Computed values

r2SCAN+DMFT at 600 K, paramagnetic run on MoTi5N6 in P6_3/mmc, no. 194, double counting: following, bands: r2scan, kelvin: 600 finished: paramagnetic DMFT band gap = 0.0 eV, m*/m_DFT from DMFT = 1.19, DMFT Sommerfeld coefficient Cel/T per formula unit = 16.7 mJ/(mol K²), long-lived local magnetic moment (DMFT) = 0.17 μ_B, equal-time local moment from DMFT = 1.632 μ_B
r2SCAN run on Co2CaGeN in Cmcm, no. 63, (110)-oriented surface finished: work function = 2.76 eV
the RPA on the bulk modulus (on r2SCAN's orbitals) run on SnZr2C MAX phase finished: random phase approximation (RPA) bulk modulus B = 143 GPa
UppASD on a fit to orders in HSE06 run on Bi2Fe2Al2O9 in Pbam, couplings: orders-hse06, transition: Néel, kelvin: 300 finished: T_N used for spin dynamics = 33 K
HSE06+D3 run on ordered Cd0.6Zn0.4Te0.2Se0.8 in Imm2, no. 44 finished: computed smallest direct band-gap energy Eg,dir = 1.35 eV, computed band gap with SOC = 1.27 eV, crystallographic density Dx = 5.75 g/cm^3, decomposition energy (negative if stable) = 26 meV atom⁻¹
r2SCAN run on Na2Mg(CO3)2 in R-3 finished: magnetization M = 0.00 Bohr magnetons per atom
HSE06+D3 run on ZnAg2SiTe4 in I-4, no. 82 finished: computed smallest direct band-gap energy Eg,dir = 1.73 eV, computed band gap with SOC = 1.52 eV, crystallographic density Dx = 5.98 g/cm^3, decomposition energy (negative if stable) = 5 meV atom⁻¹
r2SCAN+U run on Mg4FeO5 in C2/m finished: incompressibility = 159 GPa; vs lab value: Mg0.8Fe0.2O (alloy, rock-salt, Fm-3m): bulk modulus 158 GPa (300 K, isothermal, second-order Birch-Murnaghan fit, X-ray diffraction)
AFQMC on cohesion (with the RPA's size correction) run on Ca2BaAs2 in P-3m1, no. 164 finished: AFQMC cohesive energy = 3.586 eV atom⁻¹, correlation share of E_coh = 36 %
r2SCAN run on ScCrGe2 in Pbam finished: largest atomic magnetic moment = 2.74 μ_B, μ0M = 0.00 T, magnitude of the spin polarisation of the Fermi-level density of states = 0.00 %, magnetic energy difference ΔE = E_other − EFM (lowest-energy other order) = -115 meV per magnetic atom
r2SCAN run on FePd5 in Cmmm, (151) surface finished: work function = 4.80 eV
G0W0 with spin-orbit coupling run on Pb4Te3Se in P2/c finished: computed band gap = 0.31 eV
r2SCAN+U run on CaV2O4 in Fddd finished: magnetization M = 0.00 Bohr magnetons per atom
r2SCAN run on ZnMg2O3 in Immm, no. 71 finished: crystallographic density Dx = 4.75 g/cm^3, decomposition energy (negative if stable) = 30 meV atom⁻¹, cohesive energy Ec = 4.73 eV atom⁻¹
r2SCAN+rVV10 run on ordered ZnSe0.875S0.125 in F-43m, no. 216 finished: incompressibility = 69 GPa
r2SCAN run on chalcopyrite MgSiP2 in I-42d, no. 122 finished: volume = 20.9 Å³ per atom; vs lab value: volume 20.65 Å³/atom (diffraction)